1. orthorhombic RhTeBr (No. 62): r²SCAN cell volume per atom 24.9 A^3/atom
2. rhombohedral TiGeF6 (No. 148): r2SCAN+rVV10 cell volume per atom 13.6 A^3/atom
3. tetragonal ThGeTe (No. 139): r²SCAN cell volume per atom 27.5 A^3/atom
4. trigonal LiThCuP2 (No. 156): DFT-LDA cell volume per atom 17.8 A^3/atom
5. rhombohedral LiAsCl6 (No. 148): r2SCAN+rVV10 cell volume per atom 21.9 A^3/atom
6. Li4PdBi5 (P4/mmm): r2SCAN+rVV10 cell volume per atom 23.0 A^3/atom
7. tetragonal GaPBr4Cl4 (No. 82): r2SCAN+rVV10 cell volume per atom 31.3 A^3/atom
8. Hf3Pt3Sb4 (I-43d): r²SCAN cell volume per atom 20.8 A^3/atom
9. 1T-LiTiS2 (P-3m1): vdW-DF3-opt2 cell volume per atom 15.5 A^3/atom; vs lab value: volume = 16.03 Å³/atom (diffraction)
10. orthorhombic LiSrP (No. 62): r2SCAN+rVV10 cell volume per atom 21.4 A^3/atom
11. Sn4SbAsTe4 (R-3m): r²SCAN cell volume per atom 30.8 A^3/atom
12. Sr2Be5P7 (P-4m2): r²SCAN cell volume per atom 17.2 A^3/atom
13. Na2PtBr4 (P4/mmm): rev-vdW-DF2 cell volume per atom 28.1 A^3/atom
14. cubic MgPtIn (No. 216): GGA-PBEsol cell volume per atom 20.8 A^3/atom
15. monoclinic CsYP2O7 (No. 14): r²SCAN cell volume per atom 16.9 A^3/atom
16. hexagonal CaAlSn (No. 187): r²SCAN cell volume per atom 26.4 A^3/atom